Calculated properties

Task: estimate the DFT (r2SCAN) result for tetragonal AgGaS2 (1 1 0) (d_slab = 10.0 Å).
Answer: computed electronic band gap 2.1 eV
Experiment gives bulk AgGaS2 (I-42d) a band gap of 2.73 eV.

Task: estimate the DFT (r2SCAN) result for cubic RbCdCl3 in Pm-3m.
Answer: computed electronic band gap 2.3 eV

Task: estimate the HSE03 result for a sheet of As2Se3 in C2/m (4 layers) (remark: doubtful: the step to a band edge, which was taken from another method's bands, may not hold here).
Answer: computed electronic band gap 0.9 eV
In experiments on bulk As2Se3 (amorphous), the optical gap is 1.8 eV (bulk glass).

Q: What does WC give for a (0001) film of TaGe2 (about 9 Å thick)?
A: The computed electronic band gap is 0.0 eV.

Q: What does hybrid DFT (HSE06) give for ordered Al1.5Ga0.5O3 in R3?
A: The computed electronic band gap is 6.7 eV.
Experimentally, Al1.5Ga0.5O3 (alloy, R-3c) has a band gap of 7.88 eV (film, XPS energy-loss onset).

Q: What does DFT (LDA) give for rhombohedral Bi2Se3 in R-3m?
A: The computed electronic band gap is 0.2 eV.
Measurements on Bi2Se3 (R-3m) find a band gap of 0.28 eV (tetradymite type).

Q: What does HSEsol give for ordered AlTe0.5Se0.25S0.25 in P3m1?
A: The computed electronic band gap is 1.5 eV.

Task: estimate the hybrid DFT (HSE06) result for a 2D slab of CdCl2-type Cl2Co (number of layers: 3) (remark: doubtful: the differences between the cells may be largely numerical noise or rounding).
Answer: computed electronic band gap 4.0 eV
Experimentally, Cl2Co (R-3m) has a band gap of 3.9 eV (film, 1 layer, scanning tunnelling spectroscopy at low temperature).

Q: What does DFT (LDA) give for Br2Na4O (0 0 1) in I4/mmm (d_slab = 7.3 Å)?
A: The computed electronic band gap is 2.2 eV.

Q: What does HSE06@PBE give for a 2D slab of Sb2Se2Te in R3m (number of layers: 2)?
A: The computed electronic band gap is 0.6 eV.

Q: What does HSE06@PBE give for wurtzite GaN in P63mc?
A: The computed electronic band gap is 2.9 eV.
Experiment gives it a band gap of 3.4 eV (wurtzite, optical).

Task: estimate the PBE+D3(BJ) result for a 2D slab of BiSbSeTe2 in R3m (1 ML).
Answer: computed electronic band gap 0.8 eV

Task: estimate the BLYP result for ordered Sn0.5Ge0.5S0.5Te0.5 (0 1 0) in Cm (d_slab = 4.2 Å).
Answer: computed electronic band gap 1.1 eV

Task: estimate the PBEsol0 result for vacancy-ordered double perovskite Cs2I6Sn.
Answer: computed electronic band gap 1.3 eV

Task: estimate the DFT (PBEsol) result for the (001) surface of Ru in Fm-3m (15.1 Å film).
Answer: computed electronic band gap 0.0 eV
In experiments on bulk Ru (hexagonal, P63/mmc), the band gap is 0 eV (a metal, no gap).

Task: estimate the GW (G0W0 from PBE) result for In3S4Sb in I-43m.
Answer: computed electronic band gap 1.3 eV